DFT results

compound	symmetry	case	functional	remark	result	measured
YPdGe	F-43m	-	DFT (r2SCAN)	without LO-TO splitting	highest Γ-point phonon frequency 179 cm^-1	-
GaSe	-	sheet	PBE+D3(BJ)	-	enthalpy of formation -0.52 eV/atom	-
Hg₄SSeTe₂	Pm, no. 6	-	DFT-PBE	-	enthalpy of formation -0.14 eV/atom	-
La₂RuInO₆	I4/m, no. 87	-	DFT (r2SCAN)	-	density of electronic states g(E) within roughly 0.2 eV on either side of the Fermi level 0.439 states/eV per atom; spin polarisation in the vicinity of the Fermi level -100 %; largest atomic spin magnetic moment 0.806 μB	-
GaAs	-	-0.75% biaxial strain in the (001) plane	PET-OMat-S (machine-learned potential)	-	average volume per atom 23.6 A^3/atom	unstrained GaAs (F-43m): volume = 22.59 Å³/atom (diffraction)
SnGeTe₂	Pmn2₁, no. 31	-2.25% biaxial strain in the (010) plane	optB88-vdW	doubtful	density of electronic states g(E) within roughly 0.2 eV on either side of the Fermi level 0.057 states/eV per atom	-
HfMoN₂F₂	P4̄m2, no. 115	on the lattice of HfZrN2F2	DFT-PBEsol	-	magnetic moment per atom 0.32 μB per atom	-
TaVN₂	P3m1, no. 156	at 4.5 GPa	CHGNet 0.3.0 (machine-learned potential)	-	average volume per atom 11.7 A^3/atom	-
stishovite (SiO₂)	-	-	DFT-PBE	-	calculated lowest direct bandgap 5.080 eV	optical gap = 8.75 eV (single crystal, 290 K, optical absorption threshold)
Mg₅ZnO₆	C2/m, no. 12	-	PBE+D3	doubtful	hole eff. mass (directional harmonic avg.) 2.463 m0	-
TiO₂	Pca2₁, no. 29	at 7.5 GPa	DFT-PBEsol	-	H − H(P21/c) 35.97 meV atom⁻¹	-
KCrAs₂O₇	C2, no. 5	-4.5% biaxial strain in the (001) plane	SevenNet-0 (machine-learned potential)	doubtful: the cells may differ in a second way, such as a distortion that only some of them made, so their differences needn't come from the stated change	strain-induced change in total energy 14.44 meV atom⁻¹; average in-plane stress (σxx + σyy)/2 (tensile > 0) -2.385 GPa	-
CuGaOSe	R3m	at 1.5 GPa	revPBE	-	calculated energy band gap 0.00 eV	-
ZrNi₃	Pm3̄m, no. 221	-	DFT-PBEsol	-	theoretical density 8.790 g/cm³; average nearest-neighbor distance ⟨dNN⟩ 2.614 Å; unit cell dimension a 3.696 Å; average Zr-site bond length (12 nearest neighbors) 2.614 Å	ZrNi3 (P63/mmc): density = 8.3 g/cm³
HfZrS₄	Pmmn, no. 59	-	DFT-PBEsol	-	enthalpy of formation -1.38 eV/atom	-
Fe₃Co₃Si₂	R3m, no. 160	+1% biaxial strain in the (0001) plane	WC	-	magnetic moment per atom 1.28 μB per atom	unstrained Fe1.5Co1.5Si (alloy, Fm-3m): saturation moment per atom = 1.405 μB (1.8 K, SQUID magnetometry)